First-principles data

As measured, Fe2As (P4/nmm) has a = 3.627, c = 5.973 Å (Cu2Sb type). When diiron arsenide [#129] is calculated with r²SCAN+rVV10, the unit-cell parameter a is 3.810 Å and the length of lattice vector c is 5.697 Å.
Measurements on Pb3O4 (P42/mbc) find a band gap of 2.14 eV (red lead). We ran G0W0@HSE06 on lead(II,IV) oxide [#135] (geometry: r2SCAN) and found that its calculated E<sub>gap</sub> is 2.80 eV.
Measurements on BiB3O6 (C2) find an electronic permittivity of 2.9 (monoclinic, single crystal, along b, 300 K, polarized IR reflectivity). When BIBO (bismuth triborate) (structure relaxed with r2SCAN+D4) is calculated with DFT-r2SCAN, the high-frequency dielectric constant ε<sub>∞</sub> is 3.39.
Measurements on CdF2 (Fm-3m) find a static permittivity of 8.3 (fluorite). We ran BLYP on fluorite cadmium fluoride and found that its static ε<sub>r</sub> is 10.3.
When BaFeSi<sub>4</sub>O<sub>10</sub> [#130] is calculated with PBE+U, the elastic modulus C<sub>33</sub> is 89.4 GPa, the elastic modulus C<sub>44</sub> is 16.1 GPa and the elastic modulus C<sub>66</sub> is 41.8 GPa.
In experiments on Zr5Sn3 (P63/mcm), a = 8.461 Å (Mn5Si3 type). When Zr<sub>5</sub>Sn<sub>3</sub> [#193] is calculated with rVV10, the unit-cell parameter a is 8.577 Å and the length of lattice vector c is 5.835 Å.
We ran DFT-r2SCAN on stibnite Sb2S3 [Pnma] and found that its highest Γ-point phonon frequency including LO-TO splitting is 350 cm^-1.
In experiments on CrPt3 (Pm-3m), the volume is 14.52 Å³/atom (diffraction). When L12 CrPt<sub>3</sub> [#221] is calculated with rVV10, the mean atomic volume is 15.5 Å³/atom.
In experiments on VN (Fm-3m), the C44 is 133 GPa (film, line-focus acoustic microscopy). When rocksalt vanadium nitride [#225] is calculated with PBE0, the elastic modulus C<sub>33</sub> is 646 GPa, the elastic modulus C<sub>44</sub> is 155 GPa and the elastic modulus C<sub>66</sub> is 155 GPa.
Experiment gives Cs3Nb2AsSe11 (Cc) a volume of 31.08 Å³/atom (diffraction). When Cs<sub>3</sub>Nb<sub>2</sub>AsSe<sub>11</sub> [#9] is calculated with DFT-r2SCAN, the mean atomic volume is 33.0 Å³/atom.
As measured, Cd3As2 (I41/acd) has a formation enthalpy of -38.1 kJ/mol. We ran LAK on cadmium arsenide [#142] and found that its ΔE<sub>f</sub> is -0.23 eV atom⁻¹.
As measured, TlAgSe2 (P-31m) has a volume of 28.01 Å³/atom (diffraction). We ran PBE+D3 on TlAgSe2 [P-31m] and found that its mean atomic volume is 27.8 Å³/atom.
We ran r²SCAN+D4 on rubidium iron molybdate [#164] (remark: with HSE06's ε∞) and found that its highest Γ-point phonon frequency including LO-TO splitting is 978 cm^-1.
Measurements on FeCr2S4 (Fd-3m) find a Debye temperature of 250 K (cubic spinel, Moessbauer Debye temperature, Moessbauer spectroscopy). We ran DFT-PBEsol on spinel FeCr2S4 [Fd-3m] and found that its P-wave velocity is 5.76 km s⁻¹, its transverse sound speed c<sub>T</sub> is 3.07 km s⁻¹ and its T<sub>D</sub> is 403 K.
Experimentally, La2Zr2O7 (Fd-3m) has a bulk modulus of 171 GPa (pyrochlore, 298 K, value for fully dense material, ultrasonic pulse-echo). We ran rVV10 on lanthanum zirconate [#227] and found that its B<sub>0</sub> is 158 GPa.
When cubic perovskite TlMnCl3 [Pm-3m] is calculated with MS2, the calculated E<sub>gap</sub> is 3.35 eV.
We ran r²SCANh on Ag<sub>5</sub>SbS<sub>4</sub> [#36] and found that its ΔE<sub>f</sub> is -0.21 eV atom⁻¹.
Experiment gives ThO2 (Fm-3m) a formation enthalpy of -292 kcal/mol (fluorite). We ran optB88-vdW on ThO2 [Fm-3m] and found that its ΔE<sub>f</sub> is -4.19 eV atom⁻¹.
Measurements on YbCd6 (I23) find a volume of 22.76 Å³/atom (diffraction). When YbCd<sub>6</sub> [#197] is calculated with DFT-r2SCAN, the mean atomic volume is 22.6 Å³/atom.
When HoVO4 (I41/amd) is measured, the band gap is 3.79 eV (optical absorption). When holmium orthovanadate [#141] is calculated with LAK (remark: 4f levels left out), the calculated minimum vertical gap between the valence and conduction bands is 3.39 eV.
In experiments on ThSi2 (P6/mmm), the volume is 20.38 Å³/atom (diffraction). We ran DFT-PBE on thorium disilicide [#191] and found that its mean atomic volume is 20.5 Å³/atom.
In experiments on K2ZnSn2Se6 (P4/ncc), the volume is 29.55 Å³/atom (293 K, diffraction). When K<sub>2</sub>ZnSn<sub>2</sub>Se<sub>6</sub> [#130] is calculated with optB86b-vdW, the mean atomic volume is 29.7 Å³/atom.
We ran r²SCAN0 on Ba<sub>2</sub>GdInSe<sub>5</sub> [#36] and found that its Gd spin moment is 7.02 μ_B.
As measured, ZnS (P63mc) has a shear modulus of 33.3 GPa (single crystal), a Young's modulus of 87.3 GPa (single crystal), a Poisson's ratio of 0.31 (single crystal), a C11 of 122 GPa (single crystal, ultrasonic), a C12 of 66.3 GPa and a C13 of 50.9 GPa. We ran rVV10 on hexagonal zinc sulphide and found that its shear modulus of a randomly oriented polycrystal is 31.7 GPa, its E<sub>iso</sub> is 82.7 GPa, its orientation-averaged Poisson's ratio is 0.303, its elastic modulus C<sub>11</sub> is 115 GPa, its elastic modulus C<sub>12</sub> is 53.2 GPa and its elastic modulus C<sub>13</sub> is 39.0 GPa.